| Compound | Symmetry | Theory | Elastic constant C44 [GPa] | Poisson's ratio (Hill average) | Longitudinal speed of sound in a polycrystal [km/s] | Transverse speed of sound in a polycrystal [km/s] | Elastic Debye temperature [K] | measured |
|---|---|---|---|---|---|---|---|---|
| δ-YH2 | Fm-3m | DFT (r2SCAN) | 74.43 | 0.226 | 6.130 | 3.648 | 529.3 | Debye temperature 537 K |
| rhombohedral MnZnC₂O₆ | R-3 | MACE-MPA-0 (machine-learned potential) | 33.86 | 0.323 | 6.576 | 3.366 | 513.6 | - |
| YMn3Hf3Ge6 | P6mm | PET-OMat-S (machine-learned potential) | 66.73 | 0.267 | 4.466 | 2.518 | 319.2 | - |
| tetragonal NbP | I4₁md | DFT-PBEsol | 109.8 | 0.264 | 7.316 | 4.142 | 549.5 | C44 109 GPa (tetragonal non-centrosymmetric, single crystal, 77 K, ultrasound pulse-echo) |